{"formula": "RbNiPF6", "sg": "P3", "xc": "HSE06", "magnetic moment [μB per atom]": 0.2}
{"formula": "W2Ru2GeSi7", "sg": "P4mm", "xc": "PBEsol", "magnetic moment [μB per atom]": 0.0}
{"formula": "Sr3Fe2PbO9", "sg": "P-3m1", "xc": "PBEsol+SOC", "magnetic moment [μB per atom]": 0.5}
{"formula": "CaFeBiHfO6", "sg": "R3", "xc": "PBEsol+SOC", "remark": "not the ground state", "magnetic moment [μB per atom]": 0.5}
{"formula": "NdNi4In", "sg": "F-43m", "xc": "PBEsol", "magnetic moment [μB per atom]": 0.5}
{"formula": "Ti3Mg2", "sg": "R-3m", "case": "-2.4% biaxial strain in (0001), no Poisson relaxation", "xc": "LDA (VWN)", "magnetic moment [μB per atom]": 0.3}
{"formula": "Fe2Ni3Au", "sg": "P4/mmm", "xc": "r2SCAN", "remark": "doubtful: it relaxed to a cell whose proportions differ from the given one's by over 8%", "magnetic moment [μB per atom]": 1.4}
{"formula": "stannite CuMn2InSe4", "case": "-1.5% (001) biaxial strain", "xc": "HSE06", "magnetic moment [μB per atom]": 0.0}
{"formula": "NaLa2RuO6", "sg": "C2/m", "xc": "BLYP", "remark": "not the ground state", "magnetic moment [μB per atom]": 0.3}
{"formula": "Cs2MoF5", "sg": "P4/mmm", "case": "-1.5% (001) biaxial strain", "xc": "LDA", "remark": "not the ground state", "magnetic moment [μB per atom]": 0.4}
{"formula": "HgMnSeTe", "sg": "P3m1", "xc": "PBEsol", "remark": "not the ground state", "magnetic moment [μB per atom]": 1.2}
{"formula": "BaFeSeO6", "sg": "P312", "case": "at the lattice parameters of BaFeTeO6", "xc": "PBEsol", "remark": "doubtful", "magnetic moment [μB per atom]": 0.2}
{"formula": "Hf2VS2Se3Te", "sg": "Cm", "xc": "optPBE-vdW", "magnetic moment [μB per atom]": 0.1}
{"formula": "TiGe", "sg": "P-6m2", "case": "on the lattice of SnGe", "xc": "MS-B86bl", "magnetic moment [μB per atom]": 0.3}
{"formula": "Ti2Au4Ni2B", "sg": "I4/mmm", "xc": "LDA", "magnetic moment [μB per atom]": 0.1}
{"formula": "NbMoSi4C6", "sg": "P3m1", "xc": "PBEsol", "magnetic moment [μB per atom]": 0.0}
{"formula": "HfRhCo4", "sg": "F-43m", "xc": "r2SCAN", "magnetic moment [μB per atom]": 1.2}
{"formula": "ordered MnIn0.5Ga0.5", "sg": "P4/mmm", "xc": "LDA", "magnetic moment [μB per atom]": 1.3}
{"formula": "BaCrNiAs2", "sg": "I-4m2", "case": "at 8 GPa", "xc": "r2SCAN", "remark": "doubtful", "magnetic moment [μB per atom]": 0.4}
{"formula": "MnGaGe", "sg": "P4/nmm", "case": "-2.4% uniaxial strain along [100], other dimensions held", "xc": "AM05", "magnetic moment [μB per atom]": 0.6, "measured": "unstrained MnGaGe (P4/nmm): net moment = 0.553 μB/atom (at 4.2 K, from the saturation magnetisation)"}
{"formula": "TiMnTe4", "sg": "P-3m1", "xc": "rev-vdW-DF2", "magnetic moment [μB per atom]": 0.5}
{"formula": "GdCuO2", "sg": "P6_3/mmc", "xc": "LDA+U", "magnetic moment [μB per atom]": 1.8}
{"formula": "Sr2Fe2OS2H2", "sg": "I4/mmm", "xc": "PBEsol+SOC", "magnetic moment [μB per atom]": 0.9}
{"formula": "Ag2RhCu", "sg": "P4mm", "xc": "optB88-vdW", "magnetic moment [μB per atom]": 0.0}